First-principles data

Experiment gives InGaO3 (P63/mmc) at ambient pressure a volume of 11.42 Å³/atom (diffraction). At the SevenNet-l3i5 (machine-learned potential) level, hexagonal InGaO3 (at 3 GPa) shows a volume of 11.8 A^3/atom.
According to HSE06, Be2PbZnTe4 [No. 156] has a volume of 28.9 A^3/atom.